Simulation summary

[HSE06@PBE] Ruddlesden-Popper ZrBa₂O₄(001) surface, 6.7 Å thick layer: computed bandgap energy = 3.99 eV
[HSE06] TaScBa₂S₆(112̄0) surface in R3̄, 7.1 Å thick layer: computed bandgap energy = 2.34 eV
[LDA] PdPtGeSi(010) surface in P2₁/m, 5.4 Å thick layer: computed bandgap energy = 0.00 eV
[GLLB-SC] ZnCd₂Cl₆ in C2/m, 2D form, number of layers: 2: computed bandgap energy = 6.39 eV
[PBE] PbHCl(112̄0) surface in P6₃/mmc, 3.9 Å thick layer: computed bandgap energy = 1.24 eV
[r²SCAN] HgCd₄Te₅(100) surface in Imm2, 4.6 Å thick layer: computed bandgap energy = 2.18 eV [experiment: bulk HgCd4Te5 (alloy, F-43m): band gap = 1.05 eV (300 K, optical transmission)]
[HSE06@PBE] Bi₂SeSCl₂ in Pmc2₁: computed bandgap energy = 2.31 eV
[HSE06] R8 silicon(101̄0) surface in R3̄, 3.4 Å layer with hydrogen surface passivation: computed bandgap energy = 3.57 eV [experiment: bulk Si (diamond structure, Fd-3m): band gap = 1.12 eV]